Simulation summary

In$_{7}$PN$_{4}$Sb$_{2}$ (space group R3m)
functional: HSE12s
calculated band gap E$_{g}$: 0.00 eV

LaNi2Ge (space group Cmcm), +1.6% biaxial strain in the (001) plane, other dimensions held
functional: PBEsol
average DOS within approximately ±0.2 eV of the Fermi level: 0.749 states/eV per atom
energy difference ΔE with respect to the unstrained lattice: 6.588 meV atom⁻¹
average in-plane normal stress (+ tensile, − compressive): 3.724 GPa

vanadium boride V$_{2}$B (space group I4/mcm), at 5 GPa
functional: HSE06
calculated band gap E$_{g}$: 0.00 eV

W2AlPt (space group Pmmm)
functional: LAK
average DOS within approximately ±0.2 eV of the Fermi level: 0.439 states/eV per atom
mean Fermi velocity ⟨v$_{F}$⟩: 3.731 10⁵ m/s

Li$_{2}$Sc$_{2}$SiS$_{6}$ (space group Cc)
functional: r2SCAN
remark: doubtful
electron effective mass m*: 2.87 m_0

barium zirconium hafnium oxide Ba$_{3}$ZrHf$_{2}$O$_{9}$ (space group P4/mmm), at 3 GPa
functional: r2SCAN
electron effective mass m*: 0.53 m_0

BeZn5S4Te2 (space group R3)
functional: r2SCAN0
calculated band gap E$_{g}$: 3.19 eV

C$_{8}$H$_{10}$ClN$_{3}$O (space group P$\bar{1}$), at 1.5 GPa
functional: PET-OMAD-S+D3(BJ) (machine-learned potential)
remark: doubtful: it relaxed to a cell whose proportions differ from the given one's by over 8%; without LO-TO splitting
maximum zone-center phonon frequency (no LO-TO splitting): 3346 1/cm

V4Cr (space group R-3m), -3% uniaxial strain along [0001]
functional: r2SCAN
average Poisson strain: 1.297 %

A15 V$_{3}$Au, -1% axial strain in the [001] direction
functional: PBEsol
calculated band gap E$_{g}$: 0.00 eV
observed: unstrained V3Au (A15, Pm-3n): band gap 0 eV (a metal, no gap)

intermetallic CoAg (space group R$\bar{3}$m), at 8 GPa
functional: PBEsol
cell parameter a: 2.635 Å
lattice parameter c: 13.07 Å
calculated density: 10.57 g/cc
mean nearest-neighbour distance: 2.635 Å
distance from cobalt to the closest atom in its first coordination shell: 2.635 Å
first-shell Co bond distance (max.): 2.657 Å

Pu (space group P63/m)
functional: LDA
remark: doubtful
average DOS within approximately ±0.4 eV of the Fermi level: 3.030 states/eV per atom
spin polarisation in the vicinity of the Fermi level: 42.79 %
maximum spin magnetic moment on a single atom: 2.781 Bohr magnetons

K$_{2}$SeCl$_{4}$I$_{2}$ (space group I4/mmm)
functional: LDA
softest optical mode frequency at q = 0 (negative if unstable): -54.55 1/cm

scandium lead boride Sc$_{3}$PbB (space group Pm$\bar{3}$m)
functional: PET-OMat-S (machine-learned potential)
volume: 20.5 A^3/atom
observed: volume 19.75 Å³/atom (diffraction)

rubidium mercury fluoride Rb$_{2}$HgF$_{6}$ (space group Fm$\bar{3}$m)
functional: MS0
volume: 18.3 A^3/atom

intermetallic MnAl (space group Pm$\bar{3}$m), (110) in-plane biaxial strain of +1%
functional: LDA
net magnetization: 0.95 Bohr magnetons per atom